Simulation summary

Rb2VF5 in P4/mmm by r2SCAN+U => average volume per atom 19.0 Å³ per atom
Zr10CoSb5 in I422 by DFT-r2SCAN => average volume per atom 21.6 Å³ per atom
La4Ag2N in I4/mmm by DFT-r2SCAN => average volume per atom 28.2 Å³ per atom
Rb2U3O8(IO3)4 in P-1 by DFT-r2SCAN => average volume per atom 17.3 Å³ per atom; vs experimental value: volume 16.90 Å³/atom (diffraction)